DFT results

[SCAN] wolframite-type ScTaO₄ [P2/c], ε_[010] = +2.4%, uniaxial: conduction-band effective mass = 2.09 m_0
[PBEsol] Ba₂CaRu₃O₉ [R3̄m]: density of electronic states g(E) within roughly 0.4 eV on either side of the Fermi level = 0.586 states/eV per atom
[HSE06] Mn6SSeTe4 [P3m1]: computed E_g = 1.3 eV
[MACE-MPA-0 (machine-learned potential)] SrLiSb [P6₃/mmc]: average volume per atom = 28 Å³ per atom; vs experiment: SrLiSb (Pnma): volume = 27.29 Å³/atom (diffraction)